Calculated properties

In experiments on Sc (P63/mmc), the volume is 24.97 Å³/atom (diffraction).
Task: estimate the revPBE result for scandium (space group Im-3m, #229).
Answer: average volume per atom 25 Å3/atom

Task: estimate the SevenNet-0 (machine-learned potential) result for In4GaP3Sb2 (space group R3m) (-3% biaxial strain in the (11-20) plane).
Answer: average volume per atom 28 Å3/atom